Computed values

We ran HSE06 on orthorhombic CoPt intermetallic (Pmma) (remark: not the ground state) and found that its magnetic moment is 0.0 μB/atom. Experiment gives CoPt (P4/mmm) a net moment of 1.2 μB/atom.

We ran DD-r²SCANH on rhombohedral calcium aluminum tin oxide CaAl2SnO6 (R3) and found that its theoretical smallest direct gap is 5.825 eV.

When rhombohedral cadmium aluminum bismuth oxide Cd2AlBiO6 (R3) is calculated with r²SCAN+D4 (remark: doubtful: it includes the strain energy of another functional's geometry), the formation energy is -1.7 eV/atom.

We ran r²SCAN on tetragonal Ni3Sn intermetallic (I4/mmm) and found that its theoretical band gap is 0.0 eV. In the lab, Ni3Sn (P63/mmc) shows a band gap of 0 eV (metallic, no gap).

When cubic LuAgZn2 intermetallic (Fm-3m) is calculated with WC (remark: doubtful: it includes the strain energy of another functional's geometry), the formation energy is -0.3 eV/atom.

When monoclinic Li3H3I2ClBr3 (Cm) (+0.5% isotropic strain within the (001) plane) is calculated with HSE06, the theoretical band gap is 5.1 eV.

We ran PBEsol on NaPtO6I (P312) and found that its lowest optical phonon at the zone centre (negative if imaginary) is 151.2 cm⁻¹, its mean electronic relative permittivity is 4.727, its long-wavelength refractive index (mean over directions) is 2.174 and its birefringence (extraordinary less ordinary index) is -0.724.

When tetragonal ordered Mg0.4Hg0.6Te (I-4m2) is calculated with GW (G0W0@r²SCAN), the theoretical smallest direct gap is 1.134 eV.

When tetragonal ZrGaAl2 intermetallic (I4/mmm) is calculated with vdW-DF3-opt1 (remark: without LO-TO splitting), the highest zone-center phonon is 297 cm-1.

When orthorhombic Al2In3P3As2 (Imm2) (-2% isotropic strain within the (001) plane) is calculated with GFN1-xTB (tight binding), the volume is 24 Å³/atom.

We ran LDA on tetragonal Ti3In intermetallic (I4/mmm) (uniaxial [001] strain of +2%) and found that its density of states within about 0.2 eV of the Fermi level is 0.945 states/eV per atom, its mean Fermi velocity is 2.536 10⁵ m/s, its energy relative to the unstrained cell is 2.122 meV/atom and its uniaxial stress, positive in tension is 2.614 GPa.

We ran rVV10 on orthorhombic PF3 (Ama2) and found that its volume is 17 Å³/atom.